L12 MgAg3 by DFT (LDA) -> density of electronic states g(E) within roughly 0.2 eV on either side of the Fermi level 0.285 states/eV per atom, average vF 12.28 10⁵ m/s
silver tetrafluoroaurate (Fmmm), Pb on the Ag site (Pb_Ag), 1 in 4 by DFT-PBEsol (remark: doubtful: the moment doesn't fit the electron count, so bands are partly filled on this k-mesh) -> total spin moment per cell 0.534 μ_B, maximum local spin moment 0.067 μ_B
ordered GeSe1.5S0.5 (P1) by MACE-MPA-0 (machine-learned potential) -> formation energy from the elements -0.29 eV per atom
ilmenite-type LiNbO3 (R-3), (10-11) surface, 13.0 Å film by HSE06@PBE -> computed band-gap energy 5.57 eV; vs experiment: bulk LiNbO3 (R3c): band gap 4.19 eV (ultraviolet reflectivity)
MoWSe4 (P-3m1), Cr substituting for W, 16.7% Cr by rev-vdW-DF2 (remark: doubtful) -> a-axis length 3.297 Å, c-axis length 26.06 Å, mean dopant-site bond length (CN = 6) 2.463 Å, change in cell volume per atom -0.661 %
Sr2SnBiP2 (P4mm), (1 1 0) slab, 9.4 Å film by DFT-PBE -> density of electronic states g(E) within roughly 0.2 eV on either side of the Fermi level 0.417 states/eV per atom
4H-silicon carbide (P6_3mc), neutral C antisite on the Si site (C_Si) (site 2 of 2), 32-atom cell, C-rich by DFT-PBE -> formation energy E_f 3.28 eV
KI (Fm-3m), (001) surface, 7.0 Å film by DFT (LDA) -> ionization potential (IP) 5.97 eV; vs experiment: KI (Fm-3m): ionisation energy 7.19 eV (photoelectric threshold)
ordered Ta0.5Nb0.5Cr2 (F-43m), Mn on the Ta site (Mn_Ta), 1 in 4 by DFT-PBEsol -> density of electronic states g(E) within roughly 0.4 eV on either side of the Fermi level 0.982 states/eV per atom, spin polarization near the Fermi level 5.25 %, total spin moment per cell 4.179 μ_B, maximum local spin moment 2.995 μ_B
Ag2PdO2 (Immm), (100) surface, 10.7 Å film by DFT-r2SCAN -> work function Φ 4.86 eV
vacancy-ordered double perovskite Cs2SnCl6 (Fm-3m), (111) surface, 11.9 Å film by HSE06@PBE -> electron affinity (EA) 3.69 eV
Zr2Ti2NbN5 (C2/m), (1 0 0) slab, 8.9 Å film by MACE-MPA-0 (machine-learned potential) -> surface formation energy 2.38 J/m²
BaCP2 (R-3m), (10-10) slab, 7.5 Å film by HSE06@PBE -> computed minimum direct band gap 1.589 eV
ordered InP0.5As0.5 (P-4m2), neutral P antisite on the In site (P_In), 32-atom cell, from the pure elements by rSCAN (remark: doubtful: it includes the strain energy of another functional's geometry) -> formation energy E_f 2.70 eV
vanadium(III) oxychloride (Pmmn) by PBE+D3(BJ) -> mean atomic volume 16.1 Å^3/atom; vs experiment: volume 16.44 Å³/atom (diffraction)
BiSbSeTe2 (R3m), As on the Se site (As_Se), 1 in 7 by PBE+D3(BJ) -> substitution energy 1.21 eV